Calculated properties

At the MACE-MPA-0 (machine-learned potential) level, WNi3 (space group P63/mmc) shows an average volume per atom of 11.9 Å³/atom.

According to PBEsol, Al5PAs4 (space group I-4, tetragonal) has an average volume per atom of 22.3 Å³/atom.

According to r2SCAN, Cd2Zn3S2Se3 (space group R3m) (-1% biaxial strain in the (11-20) plane) has an average volume per atom of 23.5 Å³/atom.

In the lab, Ga2Se3 (Cc) shows a volume of 24.56 Å³/atom (diffraction). According to LDA, Ga2Se3 (gallium(III) selenide) (space group I4_1md, tetragonal) has an average volume per atom of 27.0 Å³/atom.

According to PBEsol, BaSrZnAs2 (space group Cmc2_1, orthorhombic) has an average volume per atom of 27.8 Å³/atom.

At the PBEsol level, AgCuVSO3 (space group P1, triclinic) shows an average volume per atom of 15.5 Å³/atom.

At the r2SCAN level, Cs2AgRhF6 (space group Fm-3m) shows an average volume per atom of 17.3 Å³/atom.

According to PET-MAD-S 1.6 (machine-learned potential), RbLi2Bi (space group R-3m, rhombohedral) has an average volume per atom of 32.0 Å³/atom.